PBE0@PBE run on YIn2N3 (space group Immm) finished: computed minimum direct band gap = 2.245 eV
PBE+D3(BJ) run on NbMoSSe3 (space group P3m1), As substituting for S, 1 in 4 finished: DOS within ~0.4 eV of EF = 0.429 states/eV per atom
PBE run on MnCo₂Pd (space group P4mm, tetragonal) finished: formation energy per atom = 0.01 eV atom⁻¹
MACE-MPA-0 (machine-learned potential) run on ScVMnCo (space group P4mm) finished: single-crystal elastic constant C44 = 38.48 GPa, Hill-averaged Poisson ratio = 0.332, polycrystalline longitudinal sound velocity = 5.561 km s⁻¹, vt (polycrystal) = 2.787 km s⁻¹, Debye temperature ΘD from the average sound velocity = 390.3 K
PBE run on Al3Ag, (111) film, about 9 Å thick finished: workfunction = 4.05 eV
PET-OMat-S (machine-learned potential) run on Sc₂Al (space group P6₃/mmc, hexagonal), (11-20) facet, t_film = 4.9 Å finished: surface energy per unit area = 1.11 J/m²
r²SCAN run on SnSi₃CGe₃ (space group Pmm2, orthorhombic), In incorporated on the Sn sublattice (InSn), substituted fraction x = 1/4 finished: substitution energy = -0.19 eV
MEAM (force field) run on PdNi2 (space group Immm), (100) surface, 5.3 Å film finished: surface energy per unit area = 1.82 J/m²
r²SCAN run on beryllium fluoride (BeF₂) (space group P6₂22, hexagonal) finished: average electron effective mass = 0.67 m_e
PBE run on rock-salt HfN (space group Fm-3m), (001) surface, 6.8 Å film finished: average nearest-neighbour interatomic distance = 2.204 Å, distance between the top and bottom atomic planes of the slab = 4.732 Å, shortest interatomic distance = 2.133 Å
PBE run on ordered NiAs₀.₅Sb₀.₅ (space group P-6m2, hexagonal), neutral vacant As site (VAs), supercell of 32 atoms finished: DOS within ~0.4 eV of EF = 0.583 states/eV per atom
PBEsol run on TaMoN₂ (space group P-3m1, trigonal), (10-10) facet, t_film = 5.0 Å finished: workfunction = 4.69 eV
PBE+D3(BJ) run on NbMoSe3Te (space group P3m1) finished: cell volume per atom = 21.4 Å³/atom
PBEsol run on wurtzite aluminum arsenide (space group P6₃mc, hexagonal), Se incorporated on the As sublattice (SeAs), substituted fraction x = 1/18 finished: a = 4.030 Å, lattice parameter c = 6.526 Å, ⟨dNN⟩ (dopant site, 4-fold coordination) = 2.543 Å, per-atom volume change ΔV/V0 = 0.158 %
SevenNet-0+D3(BJ) (machine-learned potential) run on LiI (space group Fm-3m) finished: cell volume per atom = 25.2 Å³/atom [expt.: volume 27.00 Å³/atom (diffraction)]
PBE run on GeSi₂O₆ (space group C2, monoclinic), neutral Si on the Ge site (SiGe), 36-atom simulation cell, with respect to the elemental phases (remark: doubtful: it includes the strain energy of another functional's geometry) finished: ΔEf = -3.47 eV